* HfSi3O8 (space group P2): DFT (PBE) calculated band-gap energy 4.7 eV
* wurtzite boron phosphide, +2% equibiaxial strain in (0001), other strain components zero: GW (G₀W₀@PBE) calculated band-gap energy 1.8 eV [lab value: unstrained BP (F-43m): band gap 2.1 eV]
* Al₇P₃As₂Sb₂ (space group R3m): B3LYP calculated band-gap energy 1.6 eV
* ordered W₀.₅Mo₀.₅Se₂, freestanding sheet: HSE06@PBE calculated band-gap energy 2.1 eV
* indium antimonide-I, under biaxial strain of +2% in the (111) plane: hybrid DFT (HSE06) (remark: doubtful: the gap is so narrow that the bands may be crossed or inverted) calculated band-gap energy 0.1 eV [lab value: unstrained InSb (cubic, F-43m): band gap 0.18 eV (300 K)]
* CsKH₆PbO₆ (space group R3): HSE06@PBE calculated band-gap energy 3.8 eV
* HfZr₂CN₂ (space group P3m1): hybrid DFT (HSE06) calculated band-gap energy 0.0 eV
* lead hafnium titanium oxide Pb₂HfTiO₆ (space group P4mm), +1.5% equibiaxial strain in (100), other strain components zero: PBEsol+U calculated band-gap energy 2.3 eV